DFT results

* Cd2SiGeN4 in I-4: ωB97X calculated energy gap 7.47 eV
* In2AlGaB2As6 in P1: HSE06 calculated energy gap 0.98 eV
* Hf3N4 in R-3m: r²SCAN0 calculated energy gap 2.91 eV [observed: Hf3N4 (I-43d): band gap 2.05 eV (soft X-ray absorption and emission spectroscopy)]
* Ba2LuFeO6 in Fm-3m: HSE06 (remark: not the ground state; doubtful: two programs disagree under PBEsol) calculated energy gap 1.83 eV
* ScPdCuSn in F-43m: BLYP calculated energy gap 0.00 eV
* AlVO4 in F-43m, at 4.5 GPa: HSE12s calculated energy gap 5.46 eV
* BePb3Sn2Te6 in C2/m: HSE06 calculated energy gap 0.47 eV
* ZrTeH2 in R-3m: optB88-vdW (remark: doubtful: the gap is so narrow that the bands may be crossed or inverted) calculated energy gap 0.04 eV
* AlGaSSe2 in Cm: LDA calculated energy gap 1.52 eV
* MgZn4S3Te2 in Imm2, +1% uniaxial strain along [100]: r2SCAN calculated energy gap 1.57 eV
* GaAlN2 in P-4m2, -0.8% biaxial strain in the (001) plane: GW (G0W0 from r²SCAN) (remark: doubtful: the differences between the cells may be largely numerical noise or rounding) calculated energy gap 4.48 eV
* MgCuIn in I4mm: PBEsol calculated energy gap 0.00 eV